VSn<sub>2</sub> [Fddd] / r²SCAN / crystallographic density D<sub>x</sub>: 7.920 g/cm^3 / average nearest-neighbor distance ⟨d<sub>NN</sub>⟩: 2.775 Å / lattice parameter along the a axis: 5.508 Å / b: 9.410 Å / lattice constant c: 18.66 Å / shortest distance between tin and a neighbouring atom: 2.780 Å [measured: a = 5.485, b = 9.488, c = 18.667 Å (diffraction, on the paper's own axes)]
Bi<sub>2</sub>Sb<sub>2</sub>STe<sub>5</sub>, 2D slab / LDA / IP: 5.16 eV
HfSiO<sub>4</sub> [F-43m], -1.2% uniaxial deformation along [110] / G0W0+BSE / E<sub>b</sub>^exc of the direct-exciton ground state: 1.241 eV / index of refraction n at a wavelength of 589 nm accounting for electron-hole attraction: 1.583
PuIn<sub>3</sub> [Pm-3m] / r²SCAN (remark: not the ground state) / electronic density of states near the Fermi level (within about 0.2 eV): 1.230 states/eV per atom / average v<sub>F</sub>: 3.161 10⁵ m/s / degree of spin polarisation around E<sub>F</sub>: 57.98 % / largest single-site spin moment (m<sub>max</sub>): 5.226 μB
CI<sub>3</sub>F [Pnma], at 3 GPa / r2SCAN+D3(BJ) (remark: doubtful) / effective mass of electrons: 1.38 m_0
r-TiAl<sub>2</sub>, -2.4% biaxial strain in (100), no Poisson relaxation / r²SCAN / average nearest-neighbor distance ⟨d<sub>NN</sub>⟩: 2.677 Å / minimum first-shell distance around Ti: 2.667 Å / maximum first-shell bond length around titanium: 2.964 Å
CaInF<sub>6</sub> [Fm-3m] / BEEF-vdW / calculated bandgap: 0.00 eV
C<sub>26</sub>H<sub>18</sub>N<sub>4</sub>Ni [Cmc2<sub>1</sub>] / HSE06 / calculated bandgap: 2.23 eV
rock-salt SnTe [Fm-3m], +1.5% uniaxial strain along [111] / LDA / power reflection coefficient at 589 nm: 74.48 % / refractive index at 589 nm: 3.166 / imaginary refractive index (589 nm): 5.681 / refractive index at 193 nm: 1.493 / imaginary refractive index (193 nm): 2.085 [measured: unstrained SnTe (rock salt, Fm-3m): refractive index = 6.5 (300 K)]
La<sub>3</sub>YIn<sub>4</sub> [P4/mmm], +1.5% uniaxial deformation along [100] / r²SCAN / electronic density of states near the Fermi level (within about 0.2 eV): 0.479 states/eV per atom / total energy per atom referenced to zero strain: 0.655 meV per atom / uniaxial stress (+ tensile, − compressive): 0.377 GPa
Ga<sub>2</sub>Al<sub>2</sub>NP<sub>3</sub> [P3m1], -1.5% uniaxial deformation along [0001] / GFN1-xTB (tight binding) / V/N: 19.6 Å³/atom
SiCl4 [I-43m], at 2 GPa / HSE06+D3 / effective mass of electrons: 0.66 m_0
wurtzite-stannite Cu<sub>2</sub>ZnGeSe<sub>4</sub> / BEEF-vdW (remark: doubtful: it includes the strain energy of another functional's geometry) / formation enthalpy: -0.34 eV/atom
Ag2WBr6 [R-3] / rev-vdW-DF2 (remark: doubtful: a missing or small moment may come from starting with too little spin, or none) / formation enthalpy: -0.55 eV/atom
RbMnBi [P4/nmm] / LDA (remark: not the ground state) / calculated bandgap: 0.00 eV
Pd6Cu2B [Fm-3m] / SCAN / electronic density of states near the Fermi level (within about 0.2 eV): 0.534 states/eV per atom
Rb2CsNbO4 [I-42m], +1.5% shear strain between [001] and [100] / GW (G0W0@HSE06) / calculated bandgap: 5.65 eV
Ca<sub>4</sub>Bi<sub>2</sub>O [I4/mmm], +1.5% uniaxial deformation along [100] / PBEsol / directionally averaged hole effective mass (harmonic mean): 0.173 m_0 / total energy per atom referenced to zero strain: 1.435 meV per atom / uniaxial stress (+ tensile, − compressive): 1.272 GPa
half-Heusler HfPtPb [F-43m] / RPA@r2SCAN / formation enthalpy: -0.72 eV/atom
GaAl<sub>4</sub>N<sub>2</sub>P<sub>3</sub> [R3m] / HSE06 / calculated bandgap: 0.45 eV
SnS2, sheet, -2.4% biaxial strain in its plane / PBEsol (remark: without LO-TO splitting) / highest optical phonon frequency at Γ: 374 cm⁻¹
Ti [R-3m], +0.8% uniaxial deformation along [1-100] / r²SCAN / lattice constant c: 21.04 Å / crystallographic density D<sub>x</sub>: 4.564 g/cm^3 / average nearest-neighbor distance ⟨d<sub>NN</sub>⟩: 2.868 Å / minimum first-shell distance around Ti: 2.868 Å / maximum first-shell bond length around titanium: 2.942 Å / average lateral strain: -0.253 % [measured: unstrained Ti (P63/mmc): density = 4.5 g/cm³ (298 K)]
Cs2CrClBr5 [I4mm], no spin / MGGAC / electronic density of states near the Fermi level (within about 0.4 eV): 0.916 states/eV per atom
FeIr<sub>4</sub>Mg<sub>3</sub> [P4/mmm] / MACE-MPA-0 (machine-learned potential) (remark: without LO-TO splitting) / highest optical phonon frequency at Γ: 350 cm⁻¹